Benchmark for C10H10Br4 (P21/c)

Volume
- experiment: 12.87 Å³/atom (298 K, diffraction)
- calculated, rVV10: 12.35 Å³/atom
- calculated, r2SCAN+D3(BJ): 12.43 Å³/atom
- calculated, r2SCAN+rVV10: 12.25 Å³/atom